According to r2SCAN meta-GGA, SrAlO3 [Pm-3m] (+4.5% shear strain between [110] and [001]) has a wavenumber of the lowest-lying optical phonon at the Brillouin zone centre (negative if imaginary) of 186.2 cm-1.

At the rVV10 level, monoclinic Ga4TeSeS2 [Cm] shows a bulk modulus B of 29 GPa.

According to HSE06 hybrid DFT, L12 Ti3Al [Pm-3m] has an average volume per atom of 16 Å3/atom. Experimentally, Ti3Al (P63/mmc) has a volume of 16.72 Å³/atom (300 K, diffraction).

According to PET-MAD-S 1.6 (machine-learned potential), trigonal BaLaPd2P2 [P-3m1] (at 3 GPa) has a wavenumber of the lowest-lying optical phonon at the Brillouin zone centre (negative if imaginary) of 79.95 cm-1.

At the r2SCAN meta-GGA level, ScTi2InC [P4/mmm] shows a mean density of states in a window of roughly ±0.2 eV centred on E_F of 0.623 states/eV per atom.

At the PET-OMat-S (machine-learned potential) level, tetragonal BeCuAgSnTe4 [I-4] shows a transverse acoustic velocity v_T in polycrystalline form of 1.686 km s⁻¹ and a Debye characteristic temperature from elastic data of 183.0 K.

According to SCAN+rVV10, tetragonal AuH4WNS4 [I-4] has a direction-averaged hole mass m_h (harmonic mean) of 2.214 m_0.

At the r2SCAN-L level, cubic Mn3Ir [Pm-3n] (remark: not the ground state) shows a mean density of states in a window of roughly ±0.2 eV centred on E_F of 1.254 states/eV per atom, a spin polarisation of the electronic states near the Fermi level of 57.00 % and a largest atomic spin magnetic moment of 2.014 Bohr magnetons. When Mn3Ir (L12 (AuCu3 type), Pm-3m) is measured, the ordered moment is 2.6 μB (for Mn).

According to PET-MAD-S 1.6 (machine-learned potential), monoclinic Au2HgSiSSe3 [Cm] has a wavenumber of the lowest-lying optical phonon at the Brillouin zone centre (negative if imaginary) of 21.82 cm-1.

At the DFT (PBEsol) level, cubic Au3SbSe4 [P-43m] shows a mean density of states in a window of roughly ±0.2 eV centred on E_F of 0.620 states/eV per atom.

According to vdW-DF, monoclinic SnFBr [C2/m] has a wavenumber of the lowest-lying optical phonon at the Brillouin zone centre (negative if imaginary) of 44.19 cm-1.

At the PET-MAD-S 1.6 (machine-learned potential) level, tetragonal Hf3NbC4 [P4/mmm] shows a c44 of 146.8 GPa, a Hill-averaged Poisson ratio of 0.198, a longitudinal wave velocity of the polycrystalline aggregate of 6.353 km s⁻¹, a transverse acoustic velocity v_T in polycrystalline form of 3.901 km s⁻¹ and a Debye characteristic temperature from elastic data of 558.1 K.

According to r2SCAN meta-GGA, orthorhombic ZnSiSb2 [Pna2_1] has a mass density of 5.094 g/cc, a mean nearest-neighbour distance of 2.592 angstrom, a lattice constant a of 7.338 angstrom, a lattice parameter b of 8.534 angstrom, a c-axis lattice parameter of 7.016 angstrom and a mean distance between the antimony site and the 2 closest atoms of 2.593 angstrom.

According to DFT (PBEsol), tetragonal Ba5Mg [P4/mmm] (remark: without LO-TO splitting) has a top zone-centre optical mode of 161 cm-1.

According to DFT (PBEsol), Sr3Zn3BiAs2H3 [R3] (remark: doubtful) has a static relative permittivity of 19.

According to r2SCAN meta-GGA, tetragonal ScNbO4 [I4_1/amd] (same cell size and shape as ScVO4) has a calculated E_g of 4.1 eV. In experiments on unstrained ScNbO4 (monoclinic wolframite-type, P2/c), the band gap is 4.8 eV (powder, UV-vis diffuse reflectance).

At the r2SCAN meta-GGA level, tetragonal CdP2 [I4_122] shows a mass density of 4.304 g/cc, a mean nearest-neighbour distance of 2.344 angstrom, a lattice constant a of 7.750 angstrom, a c-axis lattice parameter of 4.481 angstrom and a mean distance between the phosphorus site and the 4 closest atoms of 2.417 angstrom. Experiment gives it a = 7.683, c = 4.46 Å (X-ray diffraction). Experiment gives CdP2 (α, Pna21) a density of 4.18 g/cm³ (single crystal, X-ray).

According to r2SCAN meta-GGA, tetragonal Sr3BN3 [P4/mmm] has a mass density of 4.268 g/cc, a mean nearest-neighbour distance of 1.993 angstrom, a lattice constant a of 3.825 angstrom, a c-axis lattice parameter of 8.396 angstrom and a mean first-shell distance ⟨R⟩ for the Sr site of 2.664 angstrom.

At the r2SCAN meta-GGA level, tetragonal HfO2 (+2% strain along [110], no Poisson relaxation) (remark: without LO-TO splitting) shows a top zone-centre optical mode of 655 cm-1. In the lab, unstrained HfO2 (monoclinic, P21/c) shows a highest zone-centre phonon of 774 cm⁻¹ (highest Raman-active mode, Raman spectroscopy).

According to WC, tetragonal PbTa2O6 [P4/mmm] (+0.75% [001] uniaxial strain) has a calculated E_g (direct) of 2.581 eV.

At the DFT (PBEsol) level, tetragonal Na2TlNbO4 [I-42m] (remark: without LO-TO splitting) shows a top zone-centre optical mode of 794 cm-1.

At the SevenNet-l3i5 (machine-learned potential) level, rhombohedral HgSc4As4Se [R3m] (-1.5% [11-20] uniaxial strain) shows an average volume per atom of 29 Å3/atom.

At the HSE06 hybrid DFT level, TiIr4Al3 [I4/mmm] (remark: doubtful: it relaxed to a cell whose proportions differ from the given one's by over 8%) shows a wavenumber of the lowest-lying optical phonon at the Brillouin zone centre (negative if imaginary) of 110.6 cm-1.

At the LMBJ level, monoclinic CdMg3S2Te2 [Pm] (remark: doubtful) shows a direction-averaged hole mass m_h (harmonic mean) of 0.562 m_0.

At the PET-OMat-S (machine-learned potential) level, cubic NaBaAs [F-43m] shows a bulk modulus B of 25 GPa.

At the DFT (PBEsol) level, trigonal La2CN2O2 [P-3m1] (remark: without LO-TO splitting) shows a top zone-centre optical mode of 2097 cm-1.

According to PET-OMAD-S (machine-learned potential), monoclinic Ca2Nb2O7 [C2/m] has an average volume per atom of 16 Å3/atom. In experiments on Ca2Nb2O7 (Pna21), the volume is 12.72 Å³/atom (diffraction).

According to PET-OMat-S+D3(BJ) (machine-learned potential), triclinic Hg2AsI2 [P-1] (remark: without LO-TO splitting) has a top zone-centre optical mode of 226 cm-1.

According to DFT (PBEsol), hexagonal W4Ni3 [P6/mmm] (same cell size and shape as Ta4Ni3) has a calculated E_g of 0.0 eV.

According to DFT (PBEsol), triclinic Ca4Al3GaAs4O4 [P1] has a calculated E_g (direct) of 1.933 eV.

At the TPSSh level, tetragonal PtS [P4_2/m] (-4.5% [110] uniaxial strain) shows a calculated E_g (direct) of 0.929 eV. When unstrained PtS (P42/mmc) is measured, the optical gap is 0.8 eV (298 K).

According to DFT (PBEsol), SrScSb [P4/nmm] has a mass density of 4.837 g/cc, a mean nearest-neighbour distance of 3.122 angstrom, a lattice constant a of 4.525 angstrom, a c-axis lattice parameter of 8.530 angstrom and a mean distance between the antimony site and the 4 closest atoms of 3.014 angstrom.